DFT results

1. hexagonal CdTe: PET-MAD-S 1.6 (machine-learned potential) volume 35.2 Å³ per atom [measured: CdTe (F-43m): volume = 34.01 Å³/atom (diffraction)]
2. SnSi₇ [R3, no. 146], (0001) biaxial strain, ε = +3%: HSE06 volume 20.3 Å³ per atom
3. B₃N₂P [I4̄m2, no. 119], P = 5 GPa: GGA-PBEsol (remark: without LO-TO splitting) top optical phonon 1052 cm⁻¹
4. Cd₅S₄Se [R3m, no. 160], P = 2 GPa: GGA-PBEsol volume 24.6 Å³ per atom
5. Ag₃Si [P6₃/mmc, no. 194]: r2SCAN-L density of states within about 0.2 eV of the Fermi level 0.288 states/eV per atom
6. CaGa₃ [Pm3̄m, no. 221]: GGA-PBEsol (remark: without LO-TO splitting) top optical phonon 233 cm⁻¹
7. CaZnVO₄ [Imma, no. 74]: LDA (remark: doubtful: it includes the strain energy of another functional's geometry) energy of formation -2.44 eV per atom
8. CaHfO₃ [R3̄, no. 148]: vdW-DF-cx volume 13.4 Å³ per atom